When a neutral Ti monovacancy (V_Ti) (next to 6 N) in CN2Ti3 (P-3m1) (calculated in a cell of 24 atoms) is calculated with r²SCAN, the density of states within about 0.4 eV of the Fermi energy is 0.233 states/eV per atom.
In the lab, K2GeF6 (P-3m1) shows a formation enthalpy of -2603 kJ/mol (at 298 K, by solution calorimetry). When K2GeF6 (P-3m1) is calculated with PET-MAD-S 1.6+D3(BJ) (machine-learned potential), the E_form is -3.06 eV/atom.
We ran r²SCAN on vanadium(IV) selenide (P-3m1) (remark: not the ground state) and found that its net spin moment is 0.34 μB per atom.
We ran GGA-PBE on the (100) surface of FPSrZn (P4/nmm) (8.1 Å thick film) and found that its ionization potential is 3.87 eV.
We ran MEAM (force field) on Al6Co (Immm) and found that its polycrystalline shear modulus in the Voigt-Reuss-Hill approximation is 39.82 GPa, its modulus of elasticity (Hill average) is 105.3 GPa, its isotropic Poisson ratio (VRH) is 0.322, its aggregate compressional wave velocity VP is 6.609 km/s, its vt (polycrystal) is 3.385 km/s and its elastic Debye temperature θD is 457.0 K.
When CdPbTe2 (R3m) is calculated with vdW-DF-cx (remark: doubtful), the effective mass of electrons is 0.35 m_e.
When the (001) surface of B3V2 (Cmcm) (7.5 Å thick film) is calculated with GGA-PBE, the surface energy per unit area is 3.64 J m-2.
We ran PBE+D3(BJ) on a nanosheet of ordered W0.5Mo0.5Se2 (Cc) (2L) (remark: doubtful) and found that its effective mass of electrons is 0.64 m_e.
We ran revPBE on lanthanum lutetium oxide (P3m1) and found that its harmonic average of the effective mass of holes over crystal directions is 1.138 m_e.
When a neutral Cs monovacancy (V_Cs) (site 3 of 3) in caesium manganese chloride (R3m) (30-atom supercell, referenced to the pure elements) is calculated with GGA-PBEsol, the E_f is 3.93 eV.
We ran r²SCAN on In2AlGaP2As2 (Fmm2) and found that its volume per atom is 24.2 Å³ per atom.
We ran revPBE+D3(BJ) on the (010) surface of Hg2Te3Zn (Imm2) (13.7 Å thick film) (remark: doubtful: it includes the strain energy of another functional's geometry) and found that its surface energy per unit area is 0.34 J m-2.